compound, symmetry, case, experimental value, functional, remark, result
NiPtBr6, R-3, -, -, HSE06, not the ground state; without LO-TO splitting, highest phonon wavenumber at q = 0 (without LO–TO splitting) 224 cm^-1
Al2AgLiTe4, I-4, -, -, r2SCAN, -, mean atomic volume 30.4 Å³ per atom
CaSrC4N4S4, C2, -, -, SCAN, -, calculated minimum direct band gap 4.155 eV
SnBaNaK, F-43m, -, -, TASK, -, electron effective mass 0.41 m₀
Li2CN2, I4/mmm, -, volume 11.78 Å³/atom (diffraction), PET-OMat-S (machine-learned potential), -, mean atomic volume 11.9 Å³ per atom
Zn3Cd2MgS6, Cm, -, -, PBEsol, -, electron effective mass 0.17 m₀
zinc-blende SiGe, -, -, "Si0.5Ge0.5 (alloy, amorphous): optical gap 1.43 eV (film, hydrogenated a-Si,Ge:H, about 50 at.% Ge, magnetron sputtered, Tauc plot)", SOGGA11, doubtful: the gap is so narrow that the bands may be crossed or inverted, calculated E_g 0.11 eV
TaSnTiSe6, P3m1, "+2% equibiaxial strain in (10-10), other strain components zero", -, r²SCAN+D3(BJ), -, "D(E) averaged from about 0.2 eV below to about 0.2 eV above E_F 0.341 states/eV per atom; elastic strain energy 5.185 meV atom⁻¹; average in-plane normal stress (+ tensile, − compressive) 1.669 GPa"
TiGeO4, I-4m2, -, -, PBEsol, -, total (electronic + ionic) dielectric constant 17.2
ZnBeS2, Pmc21, -, -, PET-OMAD-S+D3(BJ) (machine-learned potential), -, mean atomic volume 16.1 Å³ per atom
Zn2Mg2S3Te, Amm2, -, -, PBEsol, -, mean atomic volume 23.0 Å³ per atom
AgPdTi4, Cmmm, -, -, HSE06, -, heat of formation -0.27 eV atom⁻¹